Simulation summary

NaAgGa2O4 (P-3m1) by r²SCAN -> theoretical band gap 1.9 eV
orthorhombic AgTlS (Pnma) by HSE06+D3 -> theoretical band gap 1.2 eV
monoclinic V8Ni2O15 (C2/c) by r²SCAN -> theoretical band gap 0.0 eV
monoclinic calcium aluminum silicon nitride (Cc) by HSE06 -> theoretical band gap 4.7 eV [observed: CaAlSiN3 (alloy, Cmc21): band gap = 5.0 eV]